Computed values

NbO4Sb (#65) by HSE06@PBE => computed direct band gap 1.499 eV [measured: NbO4Sb (Pna21): band gap 3.1 eV (powder, diffuse reflectance)]
GeSnO4 (Cmmm) by hybrid DFT (HSE06) => computed direct band gap 2.830 eV